Simulation summary

We ran PBE on hcp lanthanum and found that its lowest zone-centre optic mode frequency (negative when imaginary) is 32.40 cm⁻¹. When Ga2BaH2 in P-3m1 (uniaxial strain ∥ [0001]: +3%, transverse dimensions constant) is calculated with PBEsol, the lowest zone-centre optic mode frequency (negative when imaginary) is 94.00 cm⁻¹. When CdZnSe2 in R3m is calculated with r²SCAN, the lowest zone-centre optic mode frequency (negative when imaginary) is 42.38 cm⁻¹. When cubic SrTiO3 in Pm-3m is calculated with PBE, the lowest zone-centre optic mode frequency (negative when imaginary) is -138.3 cm⁻¹ and the average electronic part of the relative permittivity is 6.288. Experiment gives it an electronic permittivity of 6.1 (from refractive index squared). We ran r²SCAN on A15 IrTi3 and found that its lowest zone-centre optic mode frequency (negative when imaginary) is 97.65 cm⁻¹. When tungsten(VI) oxide (WO3) in Pm-3m (under uniaxial strain of -4.5% in the [001] direction) is calculated with vdW-DF-cx, the lowest zone-centre optic mode frequency (negative when imaginary) is -349.3 cm⁻¹. We ran PBE on boron nitride (BN) in F-43m (-1% isotropic strain within the (001) plane) and found that its lowest zone-centre optic mode frequency (negative when imaginary) is 1042 cm⁻¹, its average electronic part of the relative permittivity is 4.600, its directionally averaged long-wavelength refractive index is 2.145 and its Δn (ne − no) is 0.016. In experiments on unstrained BN (F-43m), the electronic permittivity is 4.46 and the refractive index is 2.1 (300 K, infrared). In experiments on unstrained BN (hexagonal layered (hBN), P63/mmc), the size of the birefringence is 0.9 (single crystal, at 250 nm, optically negative, imaging spectroscopic ellipsometry). When YbSi in Cmcm (under uniaxial strain of -0.8% in the [100] direction) is calculated with PBEsol, the lowest zone-centre optic mode frequency (negative when imaginary) is 84.45 cm⁻¹. We ran SevenNet-l3i5 (machine-learned potential) on MgZn4O5 in Cm and found that its lowest zone-centre optic mode frequency (negative when imaginary) is 103.5 cm⁻¹. When HfSrO2 in R3m is calculated with MACE-MPA-0 (machine-learned potential), the lowest zone-centre optic mode frequency (negative when imaginary) is 76.51 cm⁻¹. We ran LDA on ordered HgSe0.75Te0.25 in Pmm2 and found that its lowest zone-centre optic mode frequency (negative when imaginary) is 17.29 cm⁻¹. We ran PBEsol on CaLaAlO4 in I4mm and found that its lowest zone-centre optic mode frequency (negative when imaginary) is 133.8 cm⁻¹, its average electronic part of the relative permittivity is 4.319, its directionally averaged long-wavelength refractive index is 2.078 and its Δn (ne − no) is 0.027. When BiLiS3 in R-3c is calculated with PBE, the lowest zone-centre optic mode frequency (negative when imaginary) is -110.2 cm⁻¹. When Ni3Co3Fe2 in P4mm is calculated with PET-OMat-S (machine-learned potential), the lowest zone-centre optic mode frequency (negative when imaginary) is 148.2 cm⁻¹. When LaOBiS2 in P4/nmm (uniaxial strain ∥ [110]: +1.5%, transverse dimensions constant) is calculated with r2SCAN+rVV10, the lowest zone-centre optic mode frequency (negative when imaginary) is -105.8 cm⁻¹. When GaAuF4 in Cmmm is calculated with LDA, the lowest zone-centre optic mode frequency (negative when imaginary) is -78.96 cm⁻¹. When a sheet of ordered W0.5Mo0.5S2 is calculated with MACE-MPA-0+D3(BJ) (machine-learned potential), the lowest zone-centre optic mode frequency (negative when imaginary) is 131.3 cm⁻¹. When GaAlNSb in Pmc21 is calculated with PET-OMat-S (machine-learned potential), the lowest zone-centre optic mode frequency (negative when imaginary) is 40.12 cm⁻¹. We ran PBE on GePbCSn in P3m1 and found that its lowest zone-centre optic mode frequency (negative when imaginary) is 34.20 cm⁻¹. We ran PET-OMat-S (machine-learned potential) on AgCo7Ta4 in C2/m and found that its lowest zone-centre optic mode frequency (negative when imaginary) is -69.20 cm⁻¹. We ran MACE-MPA-0+D3(BJ) (machine-learned potential) on ordered InP0.5Sb0.5 in P-4m2 and found that its lowest zone-centre optic mode frequency (negative when imaginary) is 50.03 cm⁻¹. We ran PBE+D3(BJ) on YTeCl in P6_3mc and found that its lowest zone-centre optic mode frequency (negative when imaginary) is 35.44 cm⁻¹, its average electronic part of the relative permittivity is 6.641, its directionally averaged long-wavelength refractive index is 2.577 and its Δn (ne − no) is -0.369. When Co2MgO3 in P3m1 is calculated with CHGNet 0.3.0 (machine-learned potential) (remark: not the ground state), the lowest zone-centre optic mode frequency (negative when imaginary) is 63.43 cm⁻¹. When W3SeO12 in P4 is calculated with PET-OMat-S (machine-learned potential), the lowest zone-centre optic mode frequency (negative when imaginary) is -59.58 cm⁻¹. When Mo2S2SeTe in P3m1 (under biaxial strain of +3% in the (0001) plane, other dimensions fixed) is calculated with PBE+D3(BJ), the lowest zone-centre optic mode frequency (negative when imaginary) is 29.98 cm⁻¹. When gallium(III) arsenide (GaAs) (under uniaxial strain of -1% in the [111] direction) is calculated with PBE, the lowest zone-centre optic mode frequency (negative when imaginary) is 258.0 cm⁻¹. We ran LDA on B2NAs in P-6m2 (with the lattice vectors of B2NP) and found that its lowest zone-centre optic mode frequency (negative when imaginary) is -382.0 cm⁻¹. When ordered Ge0.5Si0.5O2 in Cmmm (2 GPa) is calculated with PBE, the lowest zone-centre optic mode frequency (negative when imaginary) is 182.2 cm⁻¹, the average electronic part of the relative permittivity is 3.915 and the directionally averaged long-wavelength refractive index is 1.979. When Mn3VN in Pm-3m is calculated with SevenNet-l3i5 (machine-learned potential), the lowest zone-centre optic mode frequency (negative when imaginary) is -130.3 cm⁻¹. We ran MACE-MPA-0+D3(BJ) (machine-learned potential) on LaGaSc2O6 in R3 and found that its lowest zone-centre optic mode frequency (negative when imaginary) is 119.3 cm⁻¹. When tetragonal BiOI in P4/nmm is calculated with PBE+D3(BJ), the lowest zone-centre optic mode frequency (negative when imaginary) is 51.71 cm⁻¹, the average electronic part of the relative permittivity is 7.994 and the directionally averaged long-wavelength refractive index is 2.827. When Ga5InP5As in P3m1 is calculated with PBE, the lowest zone-centre optic mode frequency (negative when imaginary) is 42.04 cm⁻¹.